Simulation summary

When FeTi2O5 (Cmcm) is measured, the Néel temperature is 41.8 K (with Fe and Ti partly mixed on their sites, by muon-spin rotation, on single crystals). Within HSE06 fit to orders, Monte Carlo, ferropseudobrookite (ferrous dititanate) (remark: classical, and 26 K with the quantum factor) is found to have a Néel temperature from HSE06 energy mapping of 17 K.
Within HSE06 fit to orders, Monte Carlo, Cu3VO6 in Cmc21 (transition: Néel) is found to have a Néel temperature from HSE06 energy mapping of 8 K.
Experimentally, WCr2O6 (P42/mnm) has a Néel temperature of 44.9 K (from the specific heat, on a polycrystal). Within HSE06 fit to orders, Monte Carlo, inverse trirutile WCr₂O₆ (transition: Néel) is found to have a Néel temperature from HSE06 energy mapping of 43 K.
As measured, FeTiO3 (ilmenite, R-3) has a Néel temperature of 56 K. Within HSE06 fit to orders, Monte Carlo, iron titanium trioxide in P1̄ (remark: classical, and 57 K with the quantum factor) is found to have a Néel temperature from HSE06 energy mapping of 38 K.